DFT-LDA predicts that SnPbGe2Te6 (P312) (+1% biaxial strain in the (0001) plane) has an average volume per atom of 30.7 Å³ per atom.
HSE06 hybrid DFT predicts that orthorhombic BeCdSe₂ (Pmn2₁, orthorhombic) has an average volume per atom of 22.2 Å³ per atom.
r2SCAN+D3(BJ) predicts that cubic ScBr₃ (scandium(III) bromide) (Pm3̄m, cubic) has an average volume per atom of 36.2 Å³ per atom.
DFT-LDA gives tetragonal ScTiNi₄Al₂ (P4/mmm, tetragonal) an average volume per atom of 12.5 Å³ per atom.
HSE06 hybrid DFT predicts that tetragonal Ca₄AuCu (I422, tetragonal) (biaxially strained by +1% in the (001) plane) has an average volume per atom of 30.4 Å³ per atom.
vdW-DF-C09 gives MnCu₂Al Heusler alloy an average volume per atom of 12.4 Å³ per atom. As measured, it has a volume of 13.17 Å³/atom (diffraction).
SevenNet-0 (machine-learned potential) gives monoclinic Rb₂AuCuSe₂ (C2/m, monoclinic) ([001] axis strained uniaxially by -1%) an average volume per atom of 34.8 Å³ per atom.
MACE-MPA-0 (machine-learned potential) predicts that Cd5Se3Te2 (R3m) has an average volume per atom of 32.8 Å³ per atom.
DFT (PBEsol) predicts that TiNiCuAl (F-43m) (at 4 GPa) has an average volume per atom of 12.5 Å³ per atom.
r2SCAN meta-GGA gives tetragonal B₂NP (P4̄m2, tetragonal) (at 2 GPa) an average volume per atom of 8.5 Å³ per atom.
DFT (PBEsol) predicts that tetragonal BeCu₂GeSe₄ (I4̄2m, tetragonal) has an average volume per atom of 20.0 Å³ per atom.
HSE06 hybrid DFT gives hexagonal BaMgAg (P6̄m2, hexagonal) an average volume per atom of 34.0 Å³ per atom.
HSE06 hybrid DFT predicts that orthorhombic Sn₂Si₂CGe₃ (Amm2, orthorhombic) has an average volume per atom of 21.8 Å³ per atom.
r2SCAN meta-GGA gives monoclinic SrRuO₄F (C2/m, monoclinic) an average volume per atom of 18.9 Å³ per atom.
DFT (PBEsol) gives trigonal Ga₂Al₄P₃As₃ (P3m1, trigonal) an average volume per atom of 21.5 Å³ per atom.
DFT-LDA gives tetragonal AlBN₂ (P4̄m2, tetragonal) (biaxially strained by -1% in the (001) plane) an average volume per atom of 7.8 Å³ per atom.
HISS gives cubic Ta₆RuCo (Pm3̄, cubic) an average volume per atom of 16.3 Å³ per atom.
MACE-MPA-0 (machine-learned potential) gives rhombohedral ZrAs (zirconium monoarsenide) (R3m, rhombohedral) an average volume per atom of 20.4 Å³ per atom. Measurements on ZrAs (P63/mmc) find a volume of 20.16 Å³/atom (diffraction).
r2SCAN+D3(BJ) predicts that rhombohedral RbLaO₂ (R3̄m, rhombohedral) has an average volume per atom of 19.5 Å³ per atom. In the lab, it shows a volume of 19.82 Å³/atom (diffraction).
vdW-DF2 gives tetragonal TiMo₃ (P4/mmm, tetragonal) an average volume per atom of 16.7 Å³ per atom.
r2SCAN meta-GGA predicts that L12 ScIr3 (Pm-3m) has an average volume per atom of 15.0 Å³ per atom.
r2SCAN meta-GGA predicts that tetragonal iron hemiboride (I4/mcm, tetragonal) has an average volume per atom of 9.1 Å³ per atom. Experimentally, it has a volume of 9.24 Å³/atom (diffraction).
r2SCAN meta-GGA gives ZnGaSnBi3 (C2) an average volume per atom of 33.9 Å³ per atom.
DFT (PBEsol) gives hexagonal ZrNi₂Cd₃ (P6/mmm, hexagonal) an average volume per atom of 17.3 Å³ per atom.
r2SCAN+SOC predicts that orthorhombic In₄Sb₃Se (Pmm2, orthorhombic) has an average volume per atom of 27.8 Å³ per atom.
r2SCAN+D3(BJ) predicts that orthorhombic GeSe₂ (germanium(IV) selenide) (C222₁, orthorhombic) has an average volume per atom of 29.6 Å³ per atom.
PET-OMat-S (machine-learned potential) gives CoNi3 (R-3m) an average volume per atom of 10.8 Å³ per atom.
DFT-LDA gives tetragonal Ta₈CoSi₃ (P422, tetragonal) an average volume per atom of 15.4 Å³ per atom.
MACE-MPA-0 (machine-learned potential) gives SrMg5 (P6/mmm) an average volume per atom of 27.9 Å³ per atom.
DFT (PBEsol) predicts that tetragonal MgCuZnCdSe₄ (I4̄, tetragonal) (at 6 GPa) has an average volume per atom of 22.0 Å³ per atom.
EAM (force field) gives cubic MgZrCo₄ (F4̄3m, cubic) an average volume per atom of 14.1 Å³ per atom.
r2SCAN meta-GGA gives cubic Ba₂Ge (Fm3̄m, cubic) an average volume per atom of 42.9 Å³ per atom. Experiment gives Ba2Ge (Pnma) a volume of 38.42 Å³/atom (diffraction).